Computed values

Crystal	Symmetry	System	Functional	Remark	Result	experiment
GeSb2SeTe3	-	2D slab, in-plane strain: +1%, biaxial	PBEsol	doubtful	ionization energy 4.68 eV	-
Zr3SnO8	Pm-3m, #221	-	PBEsol	-	cell volume per atom 10.8 Å3/atom	-
Ge3Si3N8	Cc	-1.2% biaxial strain in the (001) plane	LDA	doubtful	reciprocal of the direction-averaged inverse hole effective mass 1.477 m0	-
cuprite copper(I) oxide	-	at 9 GPa	PBEsol+D3(BJ)	-	cell volume per atom 11.8 Å3/atom	Cu2O (Pn-3m) at ambient pressure: volume 12.97 Å³/atom (diffraction)
ordered Sn0.75Si0.25O2	P2/m, #10	-	PBEsol	-	cell volume per atom 11.1 Å3/atom	-
LaBiSc2O6	P3m1, #156	at 2.5 GPa	PBE	-	reciprocal of the direction-averaged inverse hole effective mass 1.669 m0	-
TlI-type tin monosulfide	-	-	r2SCAN	doubtful: it includes the strain energy of another functional's geometry	heat of formation -0.47 eV/atom	SnS (Pnma): formation enthalpy -100 kJ/mol (298 K)
Tl2CsScF6	I4/m	at 4 GPa	r2SCAN0	-	theoretical E_gap 6.04 eV	-
clinopyroxene magnesium metagermanate	C2/c, #15	at 1.5 GPa	rev-vdW-DF2	-	conduction-band effective mass 0.35 m0	-
CsLuS2O8	C2/m, #12	(100) plane strained biaxially by +0.5%	MACE-MPA-0+D3(BJ) (machine-learned potential)	-	cell volume per atom 18.2 Å3/atom	-
WSeTe	P63mc	-1.5% biaxial strain in the (0001) plane	PBE+D3(BJ)	-	cell volume per atom 21.4 Å3/atom	-
ordered Mg0.5Zn0.5Se	P3m1, #156	-	r2SCAN	-	lowest zone-centre optic mode frequency (negative when imaginary) 55.88 cm^-1	-
zinc silicon nitride (ZnSiN2)	R3m, #160	-	PET-OMat-S+D3(BJ) (machine-learned potential)	-	compression modulus 175 GPa	-
ordered In0.75Ga0.25As	Amm2, #38	at 2 GPa	PBE	-	maximum first-shell In–neighbour separation r_max 2.664 Å; ΔV/V0 -3.559 %	-
PtAgCuAl	Pmmm, #47	ε_[010] = -0.8%, uniaxial	r2SCAN	-	maximum first-shell Pt–neighbour separation r_max 2.838 Å; mean transverse strain ε_trans 0.409 %	-
zirconium silicate (ZrSiO4)	P321, #150	-	r2SCAN	-	theoretical E_gap 5.23 eV	ZrSiO4 (I41/amd): band gap 7.1 eV (estimate from synchrotron-excited luminescence spectra)
CsCu4Se3	P4/mmm, #123	-	PBE	-	average DOS within approximately ±0.2 eV of the Fermi level 0.482 states/eV per atom	-
GeSi5C6	P3m1, #156	-	LDA	-	theoretical direct gap Eg,dir 3.067 eV	-
AsAl2BN4	Pm, #6	(001) plane strained biaxially by +1.5%	PBE	-	maximum first-shell N–neighbour separation r_max 2.083 Å; strain along the (001) plane normal -0.957 %	-
AlCNi3	Pm-3m, #221	-	PBE	-	average DOS within approximately ±0.2 eV of the Fermi level 0.426 states/eV per atom	-
ZrSi2O6	C2, #5	ε_[100] = -1%, uniaxial	PET-OMAD-S (machine-learned potential)	-	cell volume per atom 15.6 Å3/atom	-
ZnSO4	F-43m	at 6 GPa	PBE	-	theoretical direct gap Eg,dir 4.952 eV	-
MoCu	P4/nmm, #129	-	WC	-	average DOS within approximately ±0.2 eV of the Fermi level 0.619 states/eV per atom; average Fermi velocity 4.091 10⁵ m/s	-
AgFeNiAl	F-43m, #216	-	LDA	-	average Fermi velocity 2.935 10⁵ m/s; maximum local spin moment 2.696 μ_B	-
rock-salt lead telluride	-	ε_[001] = +1.2%, uniaxial	PBE	without LO-TO splitting	highest-frequency Γ mode without LO–TO splitting 41 cm^-1	unstrained PbTe (rocksalt, Fm-3m): highest zone-centre phonon 25.81 cm⁻¹ (single crystal, 100 K, inelastic neutron scattering)
ordered GeS0.5Te0.5	Pm, #6	(001) plane strained biaxially by +1%	PBE	-	cell volume per atom 26.6 Å3/atom	-
PdPTe	Cm, #8	-	MACE-MPA-0 (machine-learned potential)	doubtful: it relaxed to a cell whose proportions differ from the given one's by over 8%; without LO-TO splitting	highest-frequency Γ mode without LO–TO splitting 196 cm^-1	-
Sc2Ge2Te5	P-3m1, #164	-	LAK	doubtful: it includes the strain energy of another functional's geometry	heat of formation -0.60 eV/atom	-
Hf3Ti2N5	C2/m	+1.5% biaxial strain in the (100) plane	PBE	-	cell volume per atom 11.2 Å3/atom	-
Au3Cu3In2Sn	P3m1, #156	in the unit cell of Au3Ag3In2Sn	PBE	-	average DOS within approximately ±0.2 eV of the Fermi level 0.445 states/eV per atom	-
IrRhCu6	P-6m2	-	vdW-DF-cx	-	average DOS within approximately ±0.2 eV of the Fermi level 0.885 states/eV per atom	-
PtAg3	Pm-3m, #221	-	SevenNet-0 (machine-learned potential)	-	cell volume per atom 17.3 Å3/atom	-